Computed values

With DFT-r2SCAN, we obtain for MnPdAs (#62) a V/N of 16 Å³/atom.
With DFT-r2SCAN, we obtain for CuNb2CS2 (P3m1) a V/N of 15 Å³/atom.
With r2SCAN+U, we obtain for Li$_{11}$Mn$_{12}$(BO$_{3}$)$_{12}$ (#1) an incompressibility of 97 GPa.
With DFT-PBEsol, we obtain for Y$_{3}$RuGe$_{2}$ (#62) a formation energy per atom of -0.8 eV per atom.
With r2SCAN+U, we obtain for Ni2Te3O8 (C2/c) a highest magnetic moment on any atom of 1.70 μB, a net magnetization of 0.00 T and an energy of the lowest non-ferromagnetic order relative to the ferromagnetic state of -8 meV per magnetic atom.
With DFT-r2SCAN, we obtain for Na$_{2}$H(BH$_{4}$) (#160) a crystallographic density D$_{x}$ of 1.20 g/cm3, a signed distance to the hull of all other phases (positive above) of 51 meV per atom and a cohesive energy per atom of 2.81 eV per atom.
Calculations on ScCo$_{3}$GeC (#191) with DFT-r2SCAN yield a shear modulus μ of 107.3 GPa and a Young's modulus (Y) of 275 GPa.
Calculations on the (100) surface plane of W$_{3}$O$_{8}$ (#65) with DFT-r2SCAN yield a work function φ of 5.5 eV.
With DFT-r2SCAN, we obtain for the (40-1) surface plane of CaNb$_{3}$O$_{8}$ (#8) a surface energy per unit area of 0.8 J/m2.
With DFT-r2SCAN, we obtain for Y3Au4Zn2 (Amm2) a calculated bandgap of 0.0 eV.
With DFT-r2SCAN, we obtain for the (110) surface plane of Li$_{4}$RuH$_{5}$ (#87) a work function φ of 1.1 eV.
Calculations on anti-bixbyite Mg$_{3}$P$_{2}$ with GW (G0W0 from r2SCAN) yield a calculated bandgap of 2.8 eV. When it is measured, the band gap is 1.6 eV (approximate value).
With DFT-r2SCAN, we obtain for the (113) surface plane of FePd$_{6}$Bi (#123) a surface energy per unit area of 1.3 J/m2.
Calculations on Bi$_{2}$VO$_{5}$ (#15) with r2SCAN+U yield a calculated direct band gap of 1.39 eV.
Calculations on SrRu3O9 (C2/m) with DFT-r2SCAN yield a crystallographic density D$_{x}$ of 5.43 g/cm3, a signed distance to the hull of all other phases (positive above) of 157 meV per atom, a cohesive energy per atom of 4.83 eV per atom and a DOS(E$_{F}$) of 0.48 per eV per atom.
Calculations on Sr(N$_{3}$)$_{2}$ (#70) with DFT-HSE06 yield a formation energy per atom of -0.1 eV per atom. Experiment gives it a formation enthalpy of 7.2 kJ/mol (298 K).
With DFT-r2SCAN, we obtain for the (111) surface plane of Ti$_{6}$IrGa (#200) a surface energy per unit area of 2.0 J/m2.
With r2SCAN+rVV10, we obtain for the (130) surface plane of orthorhombic SiSe$_{2}$ (#72) a surface energy per unit area of 0.1 J/m2.
Calculations on K$_{3}$O(NO$_{2}$) (#108) with diffusion Monte Carlo on cohesion (with LDA's fixed nodes) yield a cohesive energy E$_{coh}$ from diffusion quantum Monte Carlo of 3.18 eV per atom.
With r2SCAN+rVV10, we obtain for Cu$_{2}$SiS$_{3}$ (#36) a crystallographic density D$_{x}$ of 4.03 g/cm3, a signed distance to the hull of all other phases (positive above) of 6 meV per atom and a cohesive energy per atom of 4.27 eV per atom. Measurements on it find a density of 3.81 g/cm³ (high-temperature form).
With PBEsol+DMFT at 600 K with a fixed double counting, we obtain for Fe$_{3}$Ir (#187) a proportion of states on the magnetic ions at the poorer edge of the DMFT band gap, defined as 0 if the gap is absent or set by a broad band of 0.00 %.
Calculations on sulphohalite (Na$_{6}$(SO$_{4}$)$_{2}$ClF) with DFT-r2SCAN yield a V/N of 14 Å³/atom. In the lab, it shows a volume of 14.19 Å³/atom (diffraction).
With r2SCAN+rVV10, we obtain for Y$_{2}$SiS (#166) a magnetic moment of 0.0 μ_B/atom.
Calculations on orthorhombic Sb2Se3 (Pnma) with r2SCAN+rVV10 yield a V/N of 28 Å³/atom. In experiments on it, the volume is 26.92 Å³/atom (diffraction).